| Formula | Symmetry | System | Method | Remark | Result | experiment |
|---|---|---|---|---|---|---|
| ZrTiO₄ (zirconium titanium oxide) | - | (100) slab, thickness ≈ 10 Å, S substituted for the outermost O | hybrid DFT (HSE06) | - | electron affinity χ 4.25 eV | - |
| NaLiVBiO6 | R3 | - | PET-MAD-S 1.6 (machine-learned potential) | - | average volume per atom 11.8 A^3/atom | - |
| InGaP₂ (indium gallium phosphide) | Pmn2₁ | (100) slab, 8.0 Å thick film | HSE06@PBE | - | electron affinity χ 3.75 eV | - |
| Sn₂SeO₃ | R3̄m | arsenic atom occupying a selenium lattice site (AsSe), 1 out of 4 | DFT (r2SCAN) | - | net μ_spin per cell 0.997 μ_B; highest spin moment of any atom 0.325 μ_B | - |
| Ag | Fm3̄m | - | PBE+D3(BJ) | - | average volume per atom 16.8 A^3/atom | volume = 17.06 Å³/atom (diffraction) |
| BiTaS₄ (bismuth tantalum sulfide) | Cm | two-dimensional structure, 2 layers thick | PBE+D3(BJ) | doubtful: the cells may differ in a second way, such as a distortion that only some of them made, so their differences needn't come from the stated change | energy of cleavage 0.44 J/m^2 | - |
| L10 AuCu | P4/mmm | (110) surface, 8.2 Å film | PET-OMAD-S (machine-learned potential) | - | surface energy γ 1.42 J/m^2 | - |
| bcc Fe | Im-3m | - | DFT (PBE) | - | average volume per atom 11.4 A^3/atom | volume = 11.77 Å³/atom (300 K, diffraction) |
| HgTe | F-43m | (110) surface, 6.9 Å film | DFT (r2SCAN) | - | electron affinity χ 4.08 eV | HgTe (F-43m): electron affinity = 5.5 eV |
| NbSSe | P-6m2 | neutral Se vacancy, 24-atom cell, from the pure elements | MACE-MPA-0 (machine-learned potential) | doubtful: it includes the strain energy of another functional's geometry | defect formation enthalpy ΔHf 2.72 eV | - |
| HfZrSi₂ (hafnium zirconium silicide) | Pmc2₁ | - | PET-OMat-S (machine-learned potential) | - | bulk elastic modulus 144 GPa | - |
| ZrGe (zirconium germanide) | Pnma | (100) slab, 7.1 Å thick film | SevenNet-0 (machine-learned potential) | - | surface energy γ 1.82 J/m^2 | - |
| WRuO₄ (tungsten ruthenium oxide) | - | (010) slab, film thickness ca. 14 Å, Miller indices {110} in the underlying tetragonal lattice, S substitution at the outermost O positions | r²SCAN+SOC | - | density of states N(E) averaged over approximately EF ± 0.2 eV 0.457 states/eV per atom | - |
| ZrFe₆Si₅Ge | P6̄m2 | - | DFT (PBEsol) | not the ground state | average volume per atom 12.3 A^3/atom | - |
| hcp Hf(101̄0) | - | 10.9 Å thick film | rev-vdW-DF2 | - | density of states N(E) averaged over approximately EF ± 0.2 eV 1.323 states/eV per atom | - |
| Hf2TaNbC4 | C2/m | neutral Hf vacancy (site 3 of 3), 32-atom cell | DFT (PBEsol) | - | density of states N(E) averaged over approximately EF ± 0.4 eV 0.235 states/eV per atom | - |